InGaNAs (R3m) by MACE-MPA-0 (machine-learned potential) (remark: without LO-TO splitting) => highest optical phonon frequency at Γ 448 cm-1
dichromium trisulfide (R-3), constrained to the Cr$_2$Se$_3$ lattice by LDA => theoretical VBM–CBM gap 0.18 eV; vs experiment: unstrained Cr2S3 (R-3): band gap = 0.98 eV (powder, UV-Vis absorption)
umangite (Cu$_3$Se$_2$), ε$_{biax}$ = +2% in the (001) plane by PET-MAD-S 1.6 (machine-learned potential) => energy relative to the unstrained structure 3.599 meV/atom, mean in-plane stress σ$_∥$ (positive = tensile) 1.678 GPa
Ir$_5$Ru$_3$ (Amm2), ε$_{biax}$ = +1.2% in the (001) plane by r²SCAN (remark: doubtful: the k-mesh, or the interpolation on it, may be too coarse) => average DOS within approximately ±0.2 eV of the Fermi level 0.976 states/eV per atom
GaInPAs (P3m1), under 3 GPa by PBEsol => atomic volume 23.0 Å³ per atom
MgB2ZrO6 (R-3), on the lattice of MgB2TiO6 by PBEsol => min. optical phonon freq. at Γ (imag. as negative) 138.0 cm-1, average high-frequency dielectric constant 3.700, mean long-wavelength refractive index 1.924, birefringence (n$_e$ − n$_o$) -0.134
B4P2AsSb (Cm) by MACE-MPA-0 (machine-learned potential) => Θ$_D$ (elastic) 536.3 K
antiperovskite AlTi$_3$N, ε$_{biax}$ = +1.5% in the (001) plane by r²SCAN => energy relative to the unstrained structure 2.215 meV/atom, mean in-plane stress σ$_∥$ (positive = tensile) 2.053 GPa